{"formula": "ordered Hf0.5Zr0.5SiO4", "sg": "Cm", "xc": "r²SCAN", "remark": "without LO-TO splitting", "maximum zone-center phonon frequency (no LO-TO splitting) [1/cm]": 953, "measured": "Hf0.5Zr0.5SiO4 (alloy, I41/amd): highest zone-centre phonon = 1014 cm⁻¹ (Raman spectroscopy)"}
{"formula": "monoclinic zirconium(IV) oxide", "case": "at 7.5 GPa", "xc": "GW (G0W0@PBEsol)", "calculated band gap [eV]": 5.6, "measured": "ZrO2 (P21/c) at ambient pressure: band gap = 5.5 eV"}